HSE06 with spin-orbit coupling gives Na₂BeSnS₄ (Pc) a computed E_gap of 3.51 eV.
PBE gives RhTeBr (P3m1) a computed E_gap of 1.21 eV.
r2SCAN0 predicts that cubic K2LiAlF6 (Fm-3m) has a computed E_gap of 11.76 eV.
HSE06 predicts that Tl2HfBr6 (Fm-3m) has a computed E_gap of 4.07 eV.
r2SCAN predicts that Mg₂Ni₃O₆(OH)₄ (P1) (without spin polarization) has a computed E_gap of 0.86 eV.
r2SCAN gives Ga2HfTe4 (P-3m1) a computed E_gap of 0.17 eV.
r2SCAN predicts that scandium metaphosphate (R32) has a computed E_gap of 6.11 eV.
r2SCAN gives NaCu(CN)₂ (C2/m) a computed E_gap of 2.45 eV.
HSE06 predicts that RbKSe (Pnma) has a computed E_gap of 3.00 eV.
Experimentally, BiO2 (C2/c) has an optical gap of 2.0 eV (at an unstated temperature). HSE06 gives bismuth dioxide (C2/c) a computed E_gap of 2.10 eV.
HSE06 predicts that LiSrP (P63/mmc) has a computed E_gap of 2.06 eV.
HSE06 gives Nb₂Te₂ICl₅ (P2) a computed E_gap of 1.67 eV.
HSE06 predicts that Li₂TlPS₄ (I-42m) has a computed E_gap of 2.85 eV.
an optimally tuned hybrid with spin-orbit coupling predicts that Mg₂ZrTiO₆ (R3) has a computed E_gap of 6.39 eV.
HSE06 predicts that MgHf2O5 (C2/m) has a computed E_gap of 5.60 eV.
r2SCAN predicts that Ti₂CO (Fd-3m) has a computed E_gap of 0.00 eV.
DD-r2SCANH with spin-orbit coupling gives ordered Hf₀.₅Zr₀.₅O₂ (Pm) a computed E_gap of 5.95 eV.
r2SCAN predicts that CaAcV2O6 (Pmc21) has a computed E_gap of 0.00 eV.
r2SCAN predicts that LiCrTe2 (P-3m1) has a computed E_gap of 0.57 eV.
r2SCAN+D4 predicts that lutetium fluoride (R-3) has a computed E_gap of 6.78 eV.
HSE06 predicts that CsK₂Ag₃P₂ (R-3m) has a computed E_gap of 1.61 eV.
DD-r2SCANH with spin-orbit coupling predicts that RhNbO4 (P21) has a computed E_gap of 1.91 eV.
r2SCAN+D4 predicts that ordered MoTe₁.₅S₀.₅ (Cm) has a computed E_gap of 0.00 eV.
DD-r2SCANH with spin-orbit coupling gives RbLi₂F₃ (Pbcn) a computed E_gap of 13.09 eV.
r2SCAN+rVV10 gives YbYAs (I4/mmm) a computed E_gap of 0.00 eV.
HSE06 gives CuBeN (I4/mmm) a computed E_gap of 0.93 eV.
r2SCAN predicts that Gd₂Co₃Ga (R-3m) has a computed E_gap of 0.00 eV.
HSE06 gives Na₂TeI₆ (P-31c) a computed E_gap of 2.64 eV.
r2SCAN+rVV10 predicts that K₅Ru₈P₉ (C2/m) has a computed E_gap of 0.00 eV.
r2SCAN predicts that NaCu₂GeO₄ (I-42m) has a computed E_gap of 0.00 eV.
HSE06 gives La₂WO₆ (I-42m) a computed E_gap of 5.69 eV.
HSE06 gives KH₄Cl₅ (I4₁/a) a computed E_gap of 7.04 eV.